| Compound | Symmetry | System | experiment | Functional | Remark | Result |
|---|---|---|---|---|---|---|
| CdHgZn2S4 | No. 160 | P(S) center (next to 1 Hg and 3 Zn), P doping level: 25% | - | LDA | - | calculated widest gap near the Fermi level 0.423 eV; calculated gap between filled and empty levels 0.000 eV |
| CdHg3Te4 | Pmm2 | - | - | GGA-PBEsol | - | lattice constant a 4.603 Å; lattice constant b 18.41 Å; lattice constant c 6.498 Å |
| δ-tungsten mononitride | No. 187 | (11-20) surface, slab thickness = 8.5 Å | - | r²SCAN | doubtful: it includes the strain energy of another functional's geometry | surface energy 1.88 J/m² |
| lead sulfite (PbSO3) | No. 11 | (010) surface, slab thickness = 5.3 Å | - | GGA-PBEsol | - | ionization energy 6.19 eV |
| WCu5 | No. 182 | (10-10) surface, slab thickness = 7.8 Å | - | revPBE | - | density of states within about 0.2 eV of the Fermi level 0.839 states/eV per atom |
| SbNbS4 | P2/m | sheet, 3 layers | - | PBE+D3(BJ) | - | cleavage energy 0.42 J/m² |
| HfTiN2 | No. 123 | (110) surface, slab thickness = 8.8 Å | - | PET-OMAD-S (machine-learned potential) | - | surface energy 1.34 J/m² |
| TlIn | R-3m | Ag substituting for Tl, 1 in 16 | - | LAK | doubtful: it includes the strain energy of another functional's geometry | substitution energy 0.08 eV |
| SnSiGe2O8 | No. 5 | - | - | GGA-PBEsol | - | hole mass (harmonic mean over directions) 3.353 m_e; shear modulus (Hill average) 19.41 GPa; Young's modulus (Hill average) 39.93 GPa; highest zone-centre vibration of the computed cell 1028 cm⁻¹; energy of mixing from SnSi3O8 and SnGe3O8 in the C2 structure 4.497 meV/atom; Poisson's ratio (Hill average) 0.028 |
| InGaTe2 | No. 187 | - | - | MACE-MPA-0+D3(BJ) (machine-learned potential) | - | bulk modulus 22 GPa |
| ThOs2Si2 | I4/mmm | - | a = 4.19 Å | r²SCAN | - | lattice constant a 4.225 Å; lattice constant c 9.757 Å; density 12.75 g/cm³; mean distance to the nearest neighbour 2.569 Å; shortest distance between two atoms 2.405 Å |
| W2MoN3 | P-6m2 | Sb substituting for W, 1 in 8 | - | GGA-PBEsol | - | density of states within about 0.4 eV of the Fermi level 0.317 states/eV per atom |
| MoRu3 | No. 194 | neutral V(Mo) center, calculated in a cell of 24 atoms | - | r²SCAN | - | mean outward shift of the defect site's first shell of neighbours -0.035 Å; largest shift of a host atom 0.093 Å |
| SnPS3 | R-3 | - | - | HSE06@PBE | - | calculated band gap 2.10 eV |
| monoclinic gallium oxide | - | (001) surface, slab thickness = 5.6 Å | - | LDA | - | surface energy 1.06 J/m² |
| AgP2BiSe6 | No. 148 | ultrathin sheet, 2-layer slab | - | PBE+D3(BJ) | - | electron affinity 4.07 eV |
| layered hexagonal AlN | P63/mmc | (0001) surface, 18.8 Å film | AlN (P63mc): ionisation energy 9.5 eV (air-exposed epitaxial film, unchanged after sputter and anneal, synchrotron ARUPS) | HSE06@PBE | - | ionization energy 5.90 eV |
| HgZnSeS | No. 156 | - | - | Stillinger-Weber (force field) | - | volume 23.8 Å³ per atom |
| V5CrSi2 | No. 115 | - | - | r²SCAN | - | density of states within about 0.4 eV of the Fermi level 1.064 states/eV per atom; energy of mixing from V3Si and Cr3Si in the Pm-3n structure -21.78 meV/atom |
| WMoO6 | No. 31 | ultrathin sheet, 1L | - | r²SCAN | doubtful | ionization energy 8.53 eV |
| palladium (Pd) | - | - | plasma energy 5.46 eV (Drude fit by eye to infrared optical constants) | GGA-PBE | - | Drude plasma energy (mean over directions) 7.459 eV; resistivity times mean free path, ρλ (mean over directions) 4.120 10⁻¹⁶ Ω m² |
| C11b HfPd2 | - | Au(Pd) center, 1-in-18 replacement | - | r²SCAN | - | density of states within about 0.4 eV of the Fermi level 0.466 states/eV per atom |
| Ge2PBr | - | Te(Br) center in a sheet, Te doping level: 12.5% | - | HSE06 | - | work function 5.65 eV |
| MgAg2Al | No. 225 | (110) surface, slab thickness = 4.6 Å | - | PBE+D3 | doubtful: it includes the strain energy of another functional's geometry | surface energy 1.13 J/m² |